DFT results

With DFT-PBEsol, we obtain for DySc₄ in I4/mmm, #139 a density of 4.642 g/cm^3, a nearest-neighbor distance averaged over all atoms of 3.221 angstrom, a lattice parameter a of 3.250 angstrom, a c lattice constant of 23.18 angstrom and an average distance from the Dy site to its 12 nearest neighbors of 3.309 angstrom. Calculations on TiSnSeTe₃ in P3m1, #156 with r2SCAN+rVV10 yield a density of 6.192 g/cm^3, a nearest-neighbor distance averaged over all atoms of 2.822 angstrom, a lattice parameter a of 3.809 angstrom, a c lattice constant of 13.41 angstrom and an average distance from the Sn site to its 6 nearest neighbors of 2.890 angstrom. Calculations on Pb₂BiNbO₆ in C2/m, #12 with DFT-HSE06 yield a density of 8.997 g/cm^3, a nearest-neighbor distance averaged over all atoms of 2.119 angstrom, a lattice parameter a of 10.05 angstrom, a unit-cell parameter b of 5.872 angstrom, a c lattice constant of 6.141 angstrom and a β (conventional cell) of 124.2 °. Calculations on InSbTe₂Se in P2₁/m, #11 with r2SCAN+D3(BJ) yield a density of 5.573 g/cm^3, a nearest-neighbor distance averaged over all atoms of 2.686 angstrom, a lattice parameter a of 6.528 angstrom, a unit-cell parameter b of 6.127 angstrom, a c lattice constant of 8.610 angstrom and a β (conventional cell) of 99.00 °. With DFT-r2SCAN, we obtain for Y₆NiPdAg₄ in C2/m, #12 a density of 6.915 g/cm^3, a nearest-neighbor distance averaged over all atoms of 3.041 angstrom, a lattice parameter a of 15.14 angstrom, a unit-cell parameter b of 5.027 angstrom, a c lattice constant of 8.719 angstrom and a β (conventional cell) of 125.1 °. Calculations on Zr8CuAgGa2 in P422 with DFT-r2SCAN yield a density of 7.125 g/cm^3, a nearest-neighbor distance averaged over all atoms of 2.760 angstrom, a lattice parameter a of 6.877 angstrom, a c lattice constant of 5.129 angstrom, an avg. distance from Cu to its 2 NNs of 2.564 angstrom and an avg. distance from Ag to its 2 NNs of 2.564 angstrom. With DFT-r2SCAN, we obtain for HgCd₂ZnTe₄ in I4̄, #82 a density of 6.205 g/cm^3, a nearest-neighbor distance averaged over all atoms of 2.726 angstrom, a lattice parameter a of 6.451 angstrom, a c lattice constant of 12.87 angstrom and an average distance from the Hg site to its 4 nearest neighbors of 2.841 angstrom. Calculations on CdGa₂Se₄ (cadmium gallium selenide) in P4̄2m, #111 with DFT-PBEsol yield a density of 5.326 g/cm^3, a nearest-neighbor distance averaged over all atoms of 2.461 angstrom, a lattice parameter a of 5.477 angstrom, a c lattice constant of 5.901 angstrom and an average distance from the Cd site to its 4 nearest neighbors of 2.613 angstrom. Experiment gives CdGa2Se4 (defect chalcopyrite, I-4) a density of 5.32 g/cm³. With DFT-r2SCAN, we obtain for BePbPAs in I212121 a density of 6.047 g/cm^3, a nearest-neighbor distance averaged over all atoms of 2.327 angstrom, a lattice parameter a of 5.596 angstrom, a unit-cell parameter b of 5.596 angstrom, a c lattice constant of 11.30 angstrom and an average distance from the Pb site to its 4 nearest neighbors of 2.665 angstrom. Calculations on orthorhombic TiPd martensite with DFT-PBEsol yield a density of 8.485 g/cm^3, a nearest-neighbor distance averaged over all atoms of 2.705 angstrom, a lattice parameter a of 4.525 angstrom, a unit-cell parameter b of 2.759 angstrom, a c lattice constant of 4.837 angstrom and an average distance from the Ti site to its 12 nearest neighbors of 2.787 angstrom. Experimentally, it has a = 4.55 Å (powder, X-ray diffraction, on the paper's own axes). Calculations on HfRuCoZn in F4̄3m, #216 with DFT-PBEsol yield a density of 11.96 g/cm^3, a nearest-neighbor distance averaged over all atoms of 2.631 angstrom, a lattice parameter a of 6.076 angstrom and an average distance from the Zn site to its 8 nearest neighbors of 2.631 angstrom. Calculations on ZrSeS₄ in P2/m, #10 with r2SCAN+D3(BJ) yield a density of 3.729 g/cm^3, a nearest-neighbor distance averaged over all atoms of 2.517 angstrom, a lattice parameter a of 5.796 angstrom, a unit-cell parameter b of 3.621 angstrom, a c lattice constant of 6.332 angstrom and a β (conventional cell) of 90.11 °. Calculations on Zr₄TeSe₃ in I4mm, #107 with DFT-r2SCAN yield a density of 6.593 g/cm^3, a nearest-neighbor distance averaged over all atoms of 2.776 angstrom, a lattice parameter a of 5.184 angstrom, a c lattice constant of 13.67 angstrom, an avg. distance from Se to its 6 NNs of 2.922 angstrom and an avg. distance from Te to its 6 NNs of 3.080 angstrom. Calculations on BaSnAs in P2₁/m, #11 with DFT-r2SCAN yield a density of 5.583 g/cm^3, a β (conventional cell) of 102.3 ° and an average distance from the Sn site to its 2 nearest neighbors of 3.106 angstrom. With DFT-r2SCAN, we obtain for SrCaAg₂Cu₂Si₄ in C222, #21 a density of 5.319 g/cm^3, a nearest-neighbor distance averaged over all atoms of 2.584 angstrom, a unit-cell parameter b of 10.21 angstrom, an avg. distance from Sr to its 16 NNs of 3.264 angstrom and an avg. distance from Ca to its 16 NNs of 3.256 angstrom. With DFT-r2SCAN, we obtain for CdAs2 in P43212 a density of 5.287 g/cm^3, a nearest-neighbor distance averaged over all atoms of 2.481 angstrom, a lattice parameter a of 5.640 angstrom, a c lattice constant of 20.72 angstrom and an average distance from the As site to its 2 nearest neighbors of 2.428 angstrom. Experimentally, CdAs2 (tetragonal, I4122) has a density of 5.88 g/cm³. Calculations on Ti₄MoCu₃ in P4mm, #99 with DFT-r2SCAN yield a density of 6.809 g/cm^3, a nearest-neighbor distance averaged over all atoms of 2.613 angstrom, a lattice parameter a of 4.471 angstrom, a c lattice constant of 5.833 angstrom and an average distance from the Mo site to its 14 nearest neighbors of 2.826 angstrom. Calculations on Zr₂Ti₂PbGa in I4mm, #107 with DFT-r2SCAN yield a density of 7.576 g/cm^3, a nearest-neighbor distance averaged over all atoms of 2.812 angstrom, a lattice parameter a of 3.967 angstrom, a c lattice constant of 15.46 angstrom and an average distance from the Ga site to its 9 nearest neighbors of 2.817 angstrom. With HSE06+D3, we obtain for H₅NBr₂ in Imm2, #44 a density of 2.297 g/cm^3, a nearest-neighbor distance averaged over all atoms of 1.273 angstrom, a lattice parameter a of 5.837 angstrom, a unit-cell parameter b of 6.131 angstrom, a c lattice constant of 7.227 angstrom and a mean first-shell distance at the Br site of 1.772 angstrom. With HSE06+D3, we obtain for HfMoWO₈ in P3m1, #156 a density of 5.369 g/cm^3, a nearest-neighbor distance averaged over all atoms of 1.779 angstrom, a lattice parameter a of 5.835 angstrom, a c lattice constant of 6.150 angstrom, an avg. distance from W to its 4 NNs of 1.774 angstrom and an avg. distance from Mo to its 4 NNs of 1.754 angstrom. Calculations on BaZrAs₂O₈ in C2/m, #12 with DFT-HSE06 yield a density of 4.294 g/cm^3, a nearest-neighbor distance averaged over all atoms of 1.801 angstrom, a lattice parameter a of 8.758 angstrom, a unit-cell parameter b of 5.592 angstrom, a c lattice constant of 8.006 angstrom and a β (conventional cell) of 92.58 °. With DFT-r2SCAN, we obtain for Cs₃RbSe₂ in P4̄m2, #115 a density of 3.657 g/cm^3, a nearest-neighbor distance averaged over all atoms of 3.608 angstrom, a lattice parameter a of 5.908 angstrom, a c lattice constant of 8.353 angstrom and an average distance from the Se site to its 8 nearest neighbors of 3.618 angstrom. Calculations on TaNbP₂O₁₀ in Amm2, #38 with DFT-r2SCAN yield a density of 4.371 g/cm^3, a nearest-neighbor distance averaged over all atoms of 1.652 angstrom, a lattice parameter a of 6.593 angstrom, a unit-cell parameter b of 6.588 angstrom, a c lattice constant of 8.673 angstrom and an average distance from the P site to its 5 nearest neighbors of 1.634 angstrom. Calculations on Mg₆GaSn in P4/mmm, #123 with DFT-r2SCAN yield a density of 3.290 g/cm^3, a nearest-neighbor distance averaged over all atoms of 3.056 angstrom, a lattice parameter a of 4.388 angstrom, a c lattice constant of 8.762 angstrom and an average distance from the Ga site to its 12 nearest neighbors of 3.061 angstrom. Calculations on LuSc₂InN₄ in Pmmm, #47 with DFT-r2SCAN yield a density of 7.405 g/cm^3, a nearest-neighbor distance averaged over all atoms of 2.293 angstrom, a lattice parameter a of 3.264 angstrom, a unit-cell parameter b of 4.628 angstrom, a c lattice constant of 6.470 angstrom and an average distance from the Lu site to its 6 nearest neighbors of 2.299 angstrom. Calculations on Ta₃Pt₄Cu in Pmmm, #47 with DFT-r2SCAN yield a density of 18.49 g/cm^3, a nearest-neighbor distance averaged over all atoms of 2.776 angstrom, a lattice parameter a of 3.943 angstrom, a unit-cell parameter b of 4.019 angstrom, a c lattice constant of 7.860 angstrom and a mean first-shell distance at the Pt site of 2.937 angstrom. With DFT-PBEsol, we obtain for BaSnO3 in R-3c a density of 7.205 g/cm^3, a nearest-neighbor distance averaged over all atoms of 2.222 angstrom, a lattice parameter a of 5.831 angstrom, a c lattice constant of 14.28 angstrom and an average distance from the Ba site to its 3 nearest neighbors of 2.860 angstrom. In the lab, BaSnO3 (cubic, Pm-3m) shows a density of 7.24 g/cm³ (298 K). Calculations on La₂Co₂I in P6̄m2, #187 with DFT-r2SCAN yield a density of 6.842 g/cm^3, a nearest-neighbor distance averaged over all atoms of 2.828 angstrom, a lattice parameter a of 4.035 angstrom, a c lattice constant of 8.995 angstrom and an average distance from the Co site to its 3 nearest neighbors of 2.330 angstrom. With DFT-PBEsol, we obtain for Nb6Mo2WPt3 in Immm a density of 12.81 g/cm^3, a nearest-neighbor distance averaged over all atoms of 2.739 angstrom, a lattice parameter a of 4.519 angstrom, a unit-cell parameter b of 6.399 angstrom and a c lattice constant of 13.62 angstrom. With DFT-HSE06, we obtain for Hf₂GeSiO₈ in Cmm2, #35 a density of 7.817 g/cm^3, a nearest-neighbor distance averaged over all atoms of 1.866 angstrom, a lattice parameter a of 6.409 angstrom, a unit-cell parameter b of 6.448 angstrom, a c lattice constant of 6.021 angstrom and an average distance from the Ge site to its 6 nearest neighbors of 1.916 angstrom. Calculations on BaSrS₂O₆ in R3̄, #148 with DFT-r2SCAN yield a density of 3.766 g/cm^3, a nearest-neighbor distance averaged over all atoms of 1.758 angstrom, a lattice parameter a of 5.471 angstrom, a c lattice constant of 19.65 angstrom and an average distance from the S site to its 3 nearest neighbors of 1.530 angstrom. With DFT-r2SCAN, we obtain for InAsO₄ (indium arsenate) in Cmmm, #65 a density of 6.364 g/cm^3, a nearest-neighbor distance averaged over all atoms of 1.877 angstrom, a lattice parameter a of 6.434 angstrom, a unit-cell parameter b of 6.820 angstrom, a c lattice constant of 3.018 angstrom and an average distance from the In site to its 6 nearest neighbors of 2.129 angstrom.